First-principles data

Within HSE06@PBE, the (010) surface of aluminum tantalate (AlTaO4) [#60] (slab thickness = 11.3 Å) is found to have a calculated VBM–CBM gap of 5.34 eV.

Within PBEsol, Sr4Te3Se [#221] is found to have a calculated VBM–CBM gap of 1.64 eV.

The (110) surface of chalcopyrite copper gallium diselenide (slab thickness = 5.9 Å) was studied in LDA, where its calculated VBM–CBM gap equals 0.65 eV. As measured, bulk CuGaSe2 (I-42d) has a band gap of 1.7 eV (experimental value quoted from Samanta).

Within HSE06@PBE, the (11-20) surface of sodium bismuth sulfide (NaBiS2) [#166] (slab thickness = 12.2 Å) is found to have a calculated VBM–CBM gap of 2.37 eV. As measured, NaBiS2 (alloy, Fm-3m) has a band gap of 1.4 eV (nanostructure, optical absorption).

Within HSE06+D3(BJ), NaP2BiSe6 [#4] is found to have a calculated VBM–CBM gap of 2.45 eV.

A (11-20)-oriented slab of ZnMgO2 (roughly 8 Å in thickness, corresponding to a {110} face of the cubic parent) was studied in GLLB-SC, where its calculated VBM–CBM gap equals 4.56 eV.

Within HSE06@PBE, the (100) surface of rutile MgF2 [P42/mnm] (11.6 Å film) is found to have a calculated VBM–CBM gap of 8.76 eV. In experiments on bulk MgF2 (P42/mnm), the optical gap is 11.8 eV (single crystal).

The (001) surface of pyrite-type germanium dioxide (slab thickness = 9.5 Å) was studied in HSE06@PBE, where its calculated VBM–CBM gap equals 3.64 eV. As measured, bulk GeO2 (rutile, P42/mnm) has a band gap of 4.68 eV (10 K, optical absorption).

Within HSE06, Al3As2P [#36] is found to have a calculated VBM–CBM gap of 2.50 eV.

gallium selenide (GaSe) [#194] was studied in AM05, where its calculated VBM–CBM gap equals 0.00 eV. Experiment gives GaSe (layered) a band gap of 2.05 eV.

SnPbCs2Cl6 [#225] was studied in AM05, where its calculated VBM–CBM gap equals 1.36 eV.

Within HSE06, SnTiCdMgO6 [#146] is found to have a calculated VBM–CBM gap of 4.21 eV.

cubic Laves phase SrPd2 [Fd-3m] was studied in PBEsol, where its calculated VBM–CBM gap equals 0.00 eV.

LiZnSb [P63mc] was studied in r2SCAN, where its calculated VBM–CBM gap equals 0.78 eV.

Within PBEsol, the (11-20) surface of HgCd2S2Te [#156] (slab thickness = 6.4 Å) is found to have a calculated VBM–CBM gap of 1.37 eV.

Within RPBE, otavite (CdCO3) [R-3c] is found to have a calculated VBM–CBM gap of 2.56 eV.

Mo2Ti2CN3 [#44] was studied in PBEsol, where its calculated VBM–CBM gap equals 0.00 eV.

Within HSE06@PBE, the (10-10) surface of wurtzite indium phosphide (slab thickness = 3.6 Å) is found to have a calculated VBM–CBM gap of 2.42 eV. In the lab, InP (P63mc) shows a band gap of 1.42 eV (nanostructure, 300 K, photoluminescence).

half-Heusler SnPdZr was studied in r2SCANh, where its calculated VBM–CBM gap equals 0.95 eV.

The (110) surface of CsI [Fm-3m] (8.3 Å film) was studied in HSE06@PBE, where its calculated VBM–CBM gap equals 4.10 eV. In the lab, bulk CsI (phase not stated) shows a band gap of 6.2 eV (Tl-activated, approximate).

The (100) surface of β-NaFeO2-type zinc germanium nitride (slab thickness = 13.6 Å) was studied in PBEsol+D3, where its calculated VBM–CBM gap equals 1.18 eV. Measurements on bulk ZnGeN2 (Pna21) find a band gap of 3.3 eV (approximate value).

Within AM05, the (11-20) surface of MoNbN2 [#187] (slab thickness = 4.4 Å) is found to have a calculated VBM–CBM gap of 0.00 eV.

calcium diantimonide (CaSb2) [#11] was studied in PBEsol, where its calculated VBM–CBM gap equals 0.00 eV. Experiment gives it a band gap of 0 eV (a metal, no gap).

Within PBEsol+D3, a two-dimensional (2D) nanosheet of β-indium monoselenide [#194] (3 monolayers) is found to have a calculated VBM–CBM gap of 0.85 eV. Measurements on bulk InSe (P63/mmc) find a band gap of 1.34 eV (single crystal, 17 K, optical absorption edge).